Ni₂HfSb (space group P6₃/mmc) was studied in r²SCAN, where its quadrupole coupling size (Hf) equals 418 MHz, its highest NQR line (Hf) equals 89.5 MHz, its field gradient Vzz (Sb) equals 2.63 ×10²¹ V/m², its field gradient's asymmetry (Sb) equals 0.00, its quadrupole coupling size (Sb) equals 34.5 MHz and its highest NQR line (Sb) equals 10.4 MHz. PaPt3 (space group P63/mmc) was studied in r²SCAN, where its absorption of a small sphere in water (400 to 700 nm) equals 9.0 μm²/μm³ and its absorption of a small sphere in water (700 to 1350 nm) equals 3.1 μm²/μm³. Within r²SCAN, HfIrAl (space group P6̄2m) is found to have a colour CIELAB (L*) of 76, a colour CIELAB (a*) of -4, a colour CIELAB (b*) of -1 and a colour CIELAB (C*) of 4. Within r²SCAN, Ti₃ZnN (space group Pm3̄m) (remark: metallic, and in good metals electrons carry most of the heat) is found to have a bulk over shear modulus of 1.74, a longitudinal sound speed of 7.52 km/s, a transverse sound speed of 4.29 km/s, a mean sound speed of 4.77 km/s, a Debye temperature of 594 K and a minimum lattice thermal conductivity of 1.6 W/(m K). KTh₂(PO₄)₃ (space group C2/c) was studied in r²SCAN, where its electrons per atom (filled shells, K 3p) equals 6.0, its band centre from the valence band top (filled shells, K 3p) equals -10.87 eV, its electrons per atom (filled shells, Th 6d) equals 1.3, its band centre from the valence band top (filled shells, Th 6d) equals -3.76 eV, its electrons per atom (filled shells, Th 5f) equals 0.5 and its band centre from the valence band top (filled shells, Th 5f) equals -2.42 eV. SrMgBi₂ (space group I4/mmm) was studied in r2SCAN+rVV10, where its permittivity at 633 nm (ε1) equals 8.6 and its permittivity at 633 nm (ε2) equals 3.8. C₁₂H₉EuN₂O₈ (space group Cc) was studied in r2SCAN+rVV10, where its mean Bader charge (N) equals -1.33 e, its mean Bader charge (H) equals 0.40 e, its mean Bader charge (Eu) equals 2.20 e, its mean Bader charge (C) equals 0.58 e and its mean Bader charge (O) equals -1.26 e. Within r²SCAN, hollandite KRu₄O₈ is found to have a reflectance (450 nm) of 18 %, a reflectance (550 nm) of 21 %, a reflectance (633 nm) of 31 % and a reflectance (650 nm) of 33 %. Y₆Ge₂BiSe₃ (space group C2/m) was studied in r2SCAN+rVV10, where its electrons per atom (filled shells, Y 4d) equals 2.0, its electrons per atom (filled shells, Ge 4s) equals 1.4, its band centre from the Fermi level (filled shells, Ge 4s) equals -8.24 eV, its electrons per atom (filled shells, Ge 4p) equals 3.3, its band centre from the Fermi level (filled shells, Ge 4p) equals -1.80 eV and its electrons per atom (filled shells, Bi 6s) equals 1.5. Within r2SCAN+U, NdCu₃Fe₄O₁₂ (space group Im3̄) is found to have a distance to the next valence band of its spin of 0.00 eV. Within r²SCAN, SrCaPd2In4 (space group Amm2) is found to have a unscreened plasma energy of free electrons of 4.40 eV, a least unscreened plasma energy over polarisations of 3.85 eV, a lowest plasmon of 11.13 eV, a plasmonic quality −ε1/ε2 at 633 nm of 0.14, a sunlight absorbed by an opaque piece of 40 % and a daylight through a 10 nm film of 27 %. VCoNiGa (space group I4̄m2) was studied in r²SCAN, where its computed band gap equals 0.00 eV. TaPtSi (space group Pnma) was studied in r²SCAN (remark: metallic, and in good metals electrons carry most of the heat), where its bulk over shear modulus equals 2.91, its longitudinal sound speed equals 4.85 km/s, its transverse sound speed equals 2.36 km/s, its mean sound speed equals 2.65 km/s, its Debye temperature equals 319 K and its minimum lattice thermal conductivity equals 0.87 W/(m K). When it is measured, the Debye temperature is 318 K (polycrystal, calorimetric, low-temperature specific heat). CrHf₂S₄ (space group C2/m) was studied in HSE, where its computed band gap equals 0.00 eV. Within r²SCAN, YPd₈In₂ (space group C2/m) is found to have a colour CIELAB (L*) of 79, a colour CIELAB (a*) of 1, a colour CIELAB (b*) of 4 and a colour CIELAB (C*) of 4. Within r²SCAN, CoRhZnSn (space group F4̄3m) is found to have a states at the Fermi level of 0.28 per eV per atom. Within r²SCAN, SrV2O6 (space group Pnma) is found to have a shear modulus of 45.5 GPa, a Young's modulus of 116 GPa, a Poisson ratio of 0.27, a density of 4.22 g/cm³, a hydrostatic bulk modulus of 77.7 GPa and a universal anisotropy index of 0.81. ScMgRh (space group I4mm) was studied in r²SCAN, where its absorption of a small sphere in water (400 to 700 nm) equals 18 μm²/μm³ and its absorption of a small sphere in water (700 to 1350 nm) equals 6.4 μm²/μm³. orthorhombic PdSe₂ was studied in r2SCAN+rVV10, where its interband ε2 (0.5 eV) equals 0.01, its interband ε2 (0.75 eV) equals 0.82, its interband ε2 (1 eV) equals 3.2, its interband ε2 (1.25 eV) equals 6.5, its interband ε2 (1.5 eV) equals 12 and its interband ε2 (2 eV) equals 17. Within r²SCAN, Ti₅Ta₂Nb₅ (space group C2/m) is found to have a states at the Fermi level of 1.35 per eV per atom. Within r²SCAN, Pd₃Pt₄Zn (space group C2/m) is found to have a mean Bader basin volume (Pd) of 14.5 Å³, a mean Bader basin volume (Pt) of 16.3 Å³ and a mean Bader basin volume (Zn) of 10.5 Å³. Ba₂EuSbO₆ (space group Fm3̄m) was studied in r²SCAN, where its field gradient Vzz (Ba) equals -0.193 ×10²¹ V/m², its field gradient's asymmetry (Ba) equals 0.00, its quadrupole coupling size (Ba) equals 1.10 MHz, its highest NQR line (Ba) equals 0.550 MHz, its field gradient Vzz (Sb) equals -0.077 ×10²¹ V/m² and its field gradient's asymmetry (Sb) equals 0.00. LaCoAuGe₂ (space group I4̄m2) was studied in r²SCAN, where its bulk modulus equals 103 GPa. Within r²SCAN, La₅Ni₂Ge (space group I4/mcm) is found to have a reflectance (450 nm) of 57 %, a reflectance (550 nm) of 58 %, a reflectance (633 nm) of 58 % and a reflectance (650 nm) of 58 %. C10H4Cl4O2 (space group I41/a) was studied in r2SCAN+rVV10, where its energy of formation equals 0.06 eV/atom. YMg2Pt9 (space group P4/mmm) was studied in r²SCAN, where its shear modulus equals 78.4 GPa, its Young's modulus equals 208 GPa, its Poisson ratio equals 0.32, its density equals 16.5 g/cm³, its hydrostatic bulk modulus equals 197 GPa and its universal anisotropy index equals 0.38. CoP2O6 (space group C2/c) was studied in r2SCAN+U, where its elastic constant (C46) equals -11.4 GPa. Ni₅Rh₅Pt₂ (space group C2/m) was studied in r²SCAN, where its plasma frequency equals 4.70 eV, its rms Fermi velocity equals 3.30 ×10⁵ m/s, its resistivity times mean free path equals 8.66 ×10⁻¹⁶ Ω m², its lowest plasma frequency equals 4.08 eV, its highest plasma frequency equals 4.99 eV and its resistivity times mean free path along best axis equals 7.61 ×10⁻¹⁶ Ω m². Sc₂Mg₃Zr₂ (space group Cmmm) was studied in r²SCAN, where its permittivity at 633 nm (ε1) equals -14 and its permittivity at 633 nm (ε2) equals 27. LiNb₂O₄ (space group Pnnm) was studied in r²SCAN, where its resistivity times mean free path along worst axis equals 150 ×10⁻¹⁶ Ω m² and its spin polarisation of current equals -9 %. Sr₃Ni₆As₄P₂ (space group Immm) was studied in r²SCAN, where its permittivity at 633 nm (ε1) equals -3.1 and its permittivity at 633 nm (ε2) equals 11. Within HSE, C18H15N3O4 (space group P-1) is found to have a computed least direct gap of 3.42 eV and a computed band gap with spin-orbit coupling of 3.42 eV.